Calculated properties

| Compound | Symmetry | Case | Method | Remark | Result | measured |
|---|---|---|---|---|---|---|
| Ca2Ti2MnO8 | C2/m | +2% biaxial strain in the (001) plane, other dimensions held | DFT (PBEsol) | - | mean distance to the nearest neighbour 1.972 Å; shortest distance from Ti to its first shell of neighbours 1.911 Å; longest distance from Ti to its first shell of neighbours 2.110 Å | - |
| GaAlNP | P3m1 | - | PET-OMat-S (machine-learned potential) | - | volume 16 Å³ per atom | - |
| post-perovskite calcium iridate | - | - | DFT (PBE) | doubtful | net moment 0.1 μB per atom | saturation moment per atom = 0.008 μB (polycrystal, 5 K, SQUID magnetometry) |
| monoclinic Ga4Al2P5Sb | No. 6 | - | RPBE+D3 | - | mean electron mass 0.14 electron masses | - |
| cubic HgZn2Pb | No. 216 | - | DFT-LDA | - | energy of formation 0.3 eV per atom | - |
| tetragonal ordered ZnS0.5Te0.5 | No. 115 | - | Stillinger-Weber (force field) | without LO-TO splitting | top optical phonon 423 cm⁻¹ | - |
| VAs2 | P6222 | - | WC | - | density of states within about 0.2 eV of the Fermi level 0.752 states/eV per atom | - |
| shandite Ni3Pb2S2 | - | (0001) in-plane biaxial strain of +3% | DFT (PBEsol) | doubtful | energy relative to the unstrained cell 9.962 meV/atom | - |
| orthorhombic Li3Ag2F5 | No. 71 | (001) in-plane biaxial strain of +1.6% | PBEsol+D3(BJ) | - | mean electron mass 0.86 electron masses | - |
| tetragonal CaAl2ZrO6 | No. 123 | - | HSE06@PBE | - | calculated smallest direct gap 4.390 eV | - |
| orthorhombic Ti8CN7 | No. 65 | (001) in-plane biaxial strain of +3% | r2SCAN meta-GGA | - | lattice constant a 6.190 Å; lattice constant b 12.39 Å; lattice constant c 4.197 Å; density 5.087 g/cm³; mean distance to the nearest neighbour 2.099 Å; shortest distance from C to its first shell of neighbours 2.099 Å | - |
| triclinic H2TeO3 | No. 1 | - | GW (G0W0@PBE) | - | calculated band gap 5.2 eV | - |